tavorite-type Fe(SO$_4$)(OH) by r2SCAN+U+rVV10 → net spin moment 0.0 μB per atom
L21 Co$_2$TaSi by r2SCAN → net spin moment 0.7 μB per atom
ZrNa2GeSe4 (space group #13) by r2SCAN+rVV10 → net spin moment 0.0 μB per atom
C5H10PN (space group Cm) by r2SCAN+D4 → net spin moment 0.0 μB per atom
K2Nb2MoO9 (space group P1) by r2SCAN → net spin moment 0.0 μB per atom
Ba$_4$Fe$_2$Te$_4$Br$_5$ (space group I4/m) by r2SCAN+rVV10 → net spin moment 0.0 μB per atom
AgCoF$_6$ (space group P$\bar{1}$) by r2SCAN+U → net spin moment 0.0 μB per atom
Zr$_3$BiN (space group Cmcm) by r2SCAN → net spin moment 0.0 μB per atom
Na$_2$Zn (space group I4/mmm) by r2SCAN → net spin moment 0.0 μB per atom
CaY$_4$Si$_3$O$_{13}$ (space group P$\bar{6}$) by r2SCAN → net spin moment 0.0 μB per atom
YCo$_4$Ga (space group Cmmm) by PBE → net spin moment 0.0 μB per atom; vs experiment: YCo4Ga (alloy, P6/mmm): saturation moment per atom = 0.7167 μB (4 K, magnetisation to 9 T)
1T-GeI$_2$ by rev-vdW-DF2 → net spin moment 0.0 μB per atom
Fe2CuLiSe4 (space group #7) by r2SCAN+rVV10 → net spin moment 0.0 μB per atom
zircon DyVO$_4$ by r2SCAN (remark: 4f moments left out) → net spin moment 0.0 μB per atom
Zr$_2$NiP$_2$ (space group P6$_3$/mmc) by r2SCAN → net spin moment 0.0 μB per atom
CaU3N6 (space group P-3m1) by r2SCAN (remark: the magnetic order is undecided) → net spin moment 0.2 μB per atom
ScTi2AlGe (space group P4/nmm) by PBE → net spin moment 0.0 μB per atom
LaFe$_4$P$_{12}$ (space group Im$\bar{3}$) by r2SCAN → net spin moment 0.0 μB per atom
Lu$_3$O$_4$Cl (space group P4/mmm) by r2SCAN → net spin moment 0.0 μB per atom
Tl$_7$Ni$_2$F$_{11}$ (space group I4/mmm) by r2SCAN+U → net spin moment 0.0 μB per atom
GdTiMoN$_4$ (space group Cmc2$_1$) by r2SCAN → net spin moment 1.0 μB per atom
Cu$_2$MnO$_4$ (space group P2$_1$) by r2SCAN → net spin moment 0.0 μB per atom
LiPdF3 (space group R3c) by HSE06 → net spin moment 0.0 μB per atom
MgBe$_2$N$_2$ (space group Fddd) by PBE → net spin moment 0.0 μB per atom